Simulation summary

- GaAl2B3N6 [Cm], +3% uniaxial strain along [100], other dimensions held: GGA-PBEsol mean distance to the nearest neighbour 1.675 Å, shortest distance from Ga to its first shell of neighbours 1.855 Å, longest distance from Ga to its first shell of neighbours 1.918 Å
- monoclinic CoGe [C2/m, #12], -0.8% (001) biaxial strain: GGA-PBEsol density of states within about 0.2 eV of the Fermi level 0.544 states/eV per atom, energy relative to the unstrained cell 1.808 meV/atom, mean in-plane stress, positive in tension -2.680 GPa
- CdCoBr4, two-dimensional (2D) nanosheet, biaxial strain ε_∥ = +2%: HSE magnetic moment 0.50 μB per atom
- 51R-SiC [R3m, #160], +0.5% (0001) biaxial strain: r²SCAN volume 10.4 Å³ per atom; vs observed: unstrained SiC (51-layer polytype, R3m): volume = 10.34 Å³/atom (diffraction)
- TiSiO4 [Cmmm, #65]: GGA-PBEsol electron effective mass 0.82 electron masses
- ScNO4 [I41/amd, #141]: GGA-PBEsol static dielectric constant 16.8
- ferroelectric NaNO2: GGA-PBEsol volume 13.3 Å³ per atom; vs observed: volume = 13.00 Å³/atom (30 K, diffraction)
- cubic CsPbBr3, +1.8% [001]/[110] shear strain: CHGNet 0.3.0 (machine-learned potential) (remark: doubtful: a reported test of magnetic order or of stability may not show what is said of it) lowest optical phonon at the zone centre (negative if imaginary) -25.81 cm⁻¹
- Ti2C [Fd-3m, #227]: RPBE (remark: doubtful: it includes the strain energy of another functional's geometry) formation energy -0.67 eV per atom
- Ag3Co3Sn2 [Pm, #6]: GGA-PBEsol magnetic moment 0.41 μB per atom
- CdSnO2 [P4/nmm, #129]: HSEsol calculated band gap 1.61 eV
- MgLuIn3Ga3 [P-4m2]: PET-OMat-S (machine-learned potential) lowest optical phonon at the zone centre (negative if imaginary) 52.41 cm⁻¹
- Ga2Al2GeO8 [C2/m, #12]: r²SCAN density 4.809 g/cm³, mean distance to the nearest neighbour 1.803 Å, lattice constant a 12.06 Å, lattice constant b 2.965 Å, lattice constant c 9.265 Å, β of the conventional cell 124.8 °
- CaSrTa2O6 [P4/mmm, #123]: MACE-MPA-0 (machine-learned potential) bulk modulus 188 GPa
- Hf2ZrTiO8 [Pm, #6], +3% (010) biaxial strain: SevenNet-0+D3(BJ) (machine-learned potential) volume 11.7 Å³ per atom
- CdZn2Te3 [Cm, #8], Cm ordering, 44% unlike pairs: PET-OMat-S (machine-learned potential) (remark: without LO-TO splitting) highest zone-center phonon 174 cm⁻¹
- rhombohedral Cr2Se3, +2.4% (0001) biaxial strain: r²SCAN magnetic moment 1.20 μB per atom
- HfTiBr5Cl3 [P1, #1], +3% (001) biaxial strain: PBE+D3(BJ) longest distance from Cl to its first shell of neighbours 2.589 Å, strain normal to the (001) plane -2.008 %
- CuBiO2 [Immm, #71], -0.75% (010) biaxial strain: GGA-PBEsol calculated band gap 0.58 eV
- MnCoW2O8 [P2], -2.25% uniaxial strain along [001]: GGA-PBEsol magnetic moment 0.63 μB per atom
- InGaAl3N5 [R3m, #160], -2% (0001) biaxial strain: PW91 calculated band gap 1.21 eV
- Ge4SSe2Te [Pm, #6], Pm ordering, 22% unlike pairs: rev-vdW-DF2 volume 24.1 Å³ per atom
- VNiAs [F-43m], on the lattice of VNiSb: GGA-PBEsol bulk modulus 72 GPa
- Pb2ZrHfO6 [P4/mmm, #123]: mBJ calculated smallest direct gap 3.477 eV
- LiCrSSe [R3m, #160]: mBJ magnetic moment 0.75 μB per atom
- TmCuAs2 [P4/nmm, #129]: MACE-MPA-0 (machine-learned potential) (remark: not the ground state) volume 18.5 Å³ per atom; vs observed: volume = 18.15 Å³/atom (295 K, diffraction)
- GaBNAs [R3m, #160]: PET-OMat-S (machine-learned potential) shear modulus (Hill average) 92.75 GPa, Young's modulus (Hill average) 224.6 GPa, elastic constant C11 278.3 GPa, elastic constant C12 57.90 GPa, elastic constant C13 38.29 GPa, elastic constant C33 340.4 GPa
- WVN2 [P63/mmc, #194], under uniaxial strain of +3.6% in the [11-20] direction: LAK density of states within about 0.2 eV of the Fermi level 0.273 states/eV per atom
- B20 PtAl [P213, #198]: r²SCAN melting point 1637 K; vs observed: melting point = 1827 K
- MgS [P63mc, #186], under uniaxial strain of -1% in the [1-100] direction: HSE06@PBE calculated smallest direct gap 4.390 eV
- PtNiGeSi [Pmn21, #31]: GGA-PBE density of states within about 0.2 eV of the Fermi level 0.316 states/eV per atom
- TaWSSe3 [P3m1], +2.25% biaxial strain in the (0001) plane: PBE+D3(BJ) strain normal to the (0001) plane -0.656 %